Computed values

crystal; symmetry; system; theory; remark; result; observed
AgInSe2; P4/nmm; (100) surface, 3.9 Å film; GGA-PBEsol; -; work function 4.35 eV; -
ZnSnBi2; R3m, #160; -; SevenNet-0 (machine-learned potential); -; mean atomic volume 36.0 Å3/atom; -
AgAl; R-3m; (11-20) surface, 8.8 Å film; PBE+D3(BJ); -; work function 4.42 eV; -
TiTaGe2Si2(110); F222, #22; 8.5 Å thick film; GGA-PBEsol; -; density of states within about 0.2 eV of the Fermi energy 0.620 states/eV per atom; -
bcc molybdenum; -; -; SevenNet-0 (machine-learned potential); -; mean atomic volume 15.9 Å3/atom; volume = 15.58 Å³/atom (diffraction)
FeB-type titanium monosilicide; -; -; GGA-PBEsol; -; density of states within about 0.4 eV of the Fermi energy 0.421 states/eV per atom; -
InAl4Sb5; Cm; Sn substituting for Al (site 3 of 4), 1 in 12; GGA-PBE; doubtful: it includes the strain energy of another functional's geometry; ΔE_sub 0.87 eV; -
Sn2CGe; Cm, #8; point defect Al_{Sn} (next to 1 C), site fraction 1/18; revPBE+D3(BJ); doubtful: it includes the strain energy of another functional's geometry; ΔE_sub -0.78 eV; -
molybdenum ditelluride; -; ultrathin sheet; HSE06; -; ionization energy 5.23 eV; -
Sn2Ge5C; Pm, #6; -; GGA-PBEsol; -; "density ρ 5.600 g/cc; mean distance to the closest neighbouring atom 2.345 Å; length of lattice vector a 6.890 Å; cell length b 4.018 Å; c-axis lattice parameter 13.12 Å; conventional unit cell angle β 90.13 degrees"; -
2H-tin(IV) sulfide; -; ultrathin sheet, 1L nanosheet; LDA; -; cleavage energy E_cl 0.17 J m⁻²; -
ZrTa2C3(11-20); P-3m1, #164; 9.6 Å thick film; LDA; doubtful: it includes the strain energy of another functional's geometry; specific surface energy 3.70 J m⁻²; -
CdGeSe3; R3m, #160; ultrathin sheet, 3L; rVV10; -; cleavage energy E_cl 0.58 J m⁻²; -
boron subarsenide (B6As); -; point defect Se_{As}, site fraction 1/4; r²SCAN; -; largest local spin magnetic moment μ_spin 0.271 μB; -
ordered Hf0.5Zr0.5N; P-3m1, #164; -; GGA-PBEsol; -; density of states within about 0.4 eV of the Fermi energy 0.247 states/eV per atom; -
MnFeAuAl; F-43m, #216; point defect Au_{Mn}^{0}, pure-element reservoirs, 32-atom supercell; GGA-PBEsol; -; formation energy 0.35 eV; -